Simulation summary

[PET-OMat-S (machine-learned potential)] Y2Zn2Al4SiGe (space group Amm2, orthorhombic) (remark: without LO-TO splitting): top optical phonon = 359 cm⁻¹
[DFT (PBEsol)] W2P (space group I4/mcm), on the lattice of W2B (remark: without LO-TO splitting): top optical phonon = 521 cm⁻¹
[DFT (PBEsol)] Ta2NbRu6Pt3 (space group C2/m), at 2 GPa (remark: without LO-TO splitting): top optical phonon = 241 cm⁻¹
[DFT (PBEsol)] VWNbC3 (space group Imm2, orthorhombic) (remark: without LO-TO splitting): top optical phonon = 678 cm⁻¹
[rev-vdW-DF2] LiAg2Si (space group Fm-3m, cubic) (remark: without LO-TO splitting): top optical phonon = 335 cm⁻¹
[HSE06 hybrid DFT] PbCd3S4 (space group Cm), +2% biaxial strain in the (100) plane (remark: without LO-TO splitting): top optical phonon = 298 cm⁻¹
[Stillinger-Weber (force field)] ordered Hg0.75Zn0.25Te (space group Pm, monoclinic), -2.4% uniaxial strain along [100] (remark: without LO-TO splitting): top optical phonon = 257 cm⁻¹
[PET-OMat-S+D3(BJ) (machine-learned potential)] Pb2Ca2IBr7 (space group Cm) (remark: without LO-TO splitting): top optical phonon = 210 cm⁻¹
[PET-OMAD-S (machine-learned potential)] Sn4S5 (space group I4/m, tetragonal) (remark: without LO-TO splitting): top optical phonon = 211 cm⁻¹
[DFT (PBEsol)] Ta3Cu2 (space group I4/mmm, tetragonal), on the lattice of V3Cu2 (remark: without LO-TO splitting): top optical phonon = 298 cm⁻¹
[HSE06 hybrid DFT] wolframite-type NiMoO4, -2% biaxial strain in the (001) plane (remark: not the ground state; without LO-TO splitting): top optical phonon = 913 cm⁻¹ [expt.: unstrained NiMoO4 (P2/c): highest zone-centre phonon = 852 cm⁻¹ (polycrystal, 295 K, Raman spectroscopy)]
[DFT (PBEsol)] Cd3HgSb4As4 (space group R3m, rhombohedral), +4.5% biaxial strain in the (0001) plane, other dimensions held (remark: without LO-TO splitting): top optical phonon = 160 cm⁻¹
[r2SCAN meta-GGA] MgScCuSn (space group F-43m, cubic), on the lattice of MgScPdSn (remark: without LO-TO splitting): top optical phonon = 224 cm⁻¹
[PET-MAD-S 1.6+D3(BJ) (machine-learned potential)] InSbS3 (space group C2/m, monoclinic), +1% biaxial strain in the (100) plane (remark: without LO-TO splitting): top optical phonon = 317 cm⁻¹
[SevenNet-l3i5 (machine-learned potential)] CoCuSn8 (space group C222, orthorhombic), on the lattice of CuPtSn8 (remark: without LO-TO splitting): top optical phonon = 146 cm⁻¹
[DFT (PBEsol)] CaScSb (space group I4/mmm) (remark: without LO-TO splitting): top optical phonon = 238 cm⁻¹